compound, symmetry, case, method, result, experimental value
PbCd3Se2Te2, Cm, -, DFT (PBEsol), length of lattice vector a 15.96 angstrom; unit-cell parameter b 4.438 angstrom; c-axis length 7.544 angstrom; density 6.228 g/cm3; mean nearest-neighbour distance 2.715 angstrom; interaxial angle β in the conventional cell 107.2 degrees, -
CHfNZr, R3m, (0001) in-plane biaxial strain of -3%, DFT (PBEsol), length of lattice vector a 3.144 angstrom; c-axis length 16.20 angstrom; density 10.62 g/cm3; mean nearest-neighbour distance 2.249 angstrom; d_min(Hf–first shell) 2.237 angstrom; longest Hf bond length in the first coordination shell 2.252 angstrom, -
BrCsI₅RbSn, Imm2, -, DFT (PBEsol), length of lattice vector a 8.077 angstrom; unit-cell parameter b 8.106 angstrom; c-axis length 11.31 angstrom; density 4.714 g/cm3; mean nearest-neighbour distance 3.069 angstrom, -
Pt₇Cu intermetallic, Fm-3m, -, DFT (PBEsol), length of lattice vector a 7.764 angstrom; density 20.29 g/cm3; mean nearest-neighbour distance 2.745 angstrom, "a = 7.789 Å (diffraction), density = 19.958 g/cm³ (kitagohaite, Ca7Ge type, calculated from X-ray cell)"
AgCuCl2, P-4m2, -, PBE+D3(BJ), length of lattice vector a 4.446 angstrom; density 5.168 g/cm3; mean nearest-neighbour distance 2.534 angstrom, -
cubic hafnium pyrovanadate, Pa-3, (111) in-plane biaxial strain of +1.6%, DFT (PBEsol), length of lattice vector a 8.914 angstrom; density 3.682 g/cm3; mean nearest-neighbour distance 1.737 angstrom; d_min(V–first shell) 1.692 angstrom; longest V bond length in the first coordination shell 1.762 angstrom; ε_⊥ (normal to the (111) plane) -1.664 %, unstrained HfV2O7 (Pa-3): a = 8.753 Å (diffraction)
SiGeO4, P21, +1.5% biaxial strain in the (001) plane, DFT (PBE), length of lattice vector a 5.116 angstrom; unit-cell parameter b 8.664 angstrom; c-axis length 5.144 angstrom; density 2.766 g/cm3; mean nearest-neighbour distance 1.648 angstrom; d_min(Si–first shell) 1.617 angstrom, -
SrCaTi₂O₆ (strontium calcium titanium oxide), I-42m, -, DFT (PBEsol), length of lattice vector a 5.413 angstrom; c-axis length 7.814 angstrom; density 4.634 g/cm3; mean nearest-neighbour distance 2.059 angstrom; d_min(O–first shell) 1.949 angstrom; longest O bond length in the first coordination shell 1.953 angstrom, -